Computed values

r2SCAN meta-GGA gives Mo3Cr3Si2 (R32) a volume per atom of 13 Å3/atom. As measured, GeSe2 (orthorhombic) has a density of 4.345 g/cm³. PBE+D3(BJ) gives GeSe2 (P-3m1) a density of 5.734 g/cm^3, a mean NN distance of 2.574 angstrom, a cell parameter a of 3.602 angstrom, a length of lattice vector c of 5.942 angstrom and a mean distance between the germanium site and the 6 closest atoms of 2.574 angstrom. GLLB-SC gives ordered Ga0.5Al0.5Sb (R3m) an electron effective mass of 0.03 m0. Experiment gives GaN (P63mc) a volume of 11.52 Å³/atom (diffraction). WC gives zinc blende gallium nitride a volume per atom of 12 Å3/atom. GGA-PBE gives La2RuAlO6 (P4/mmm) a mean density of states in a window of roughly ±0.2 eV centred on EF of 0.355 states/eV per atom. HSE03 gives YIn2AlN4 (I4/mmm) (under 4 GPa) a calculated band-gap energy of 1.0 eV. GGA-PBEsol gives Pb2SiSe4 (P21/c) (-1.5% (001) biaxial strain) a directionally averaged hole effective mass (harmonic mean) of 0.418 m0, an energy relative to the unstrained structure of 1.083 meV atom⁻¹ and a mean biaxial stress (tension positive) of -0.394 GPa. MACE-MPA-0 (machine-learned potential) gives Cs2SrSiO4 (P-3m1) a volume per atom of 18 Å3/atom. PBE+D3(BJ) predicts that W2V2Se7Te (P3m1) has a volume per atom of 20 Å3/atom. GW (G0W0 from PBEsol) predicts that BIn2N3 (P3m1) has a calculated band-gap energy of 0.9 eV. r2SCAN meta-GGA predicts that orthorhombic copper(II) selenide (uniaxial strain ∥ [001]: +1.5%) has a first-shell Cu bond distance (max.) of 2.491 angstrom and an avg. transverse strain εT of -0.172 %. PET-MAD-S 1.6 (machine-learned potential) predicts that D022 MoAl3 has a ΔHf of -0.3 eV/atom.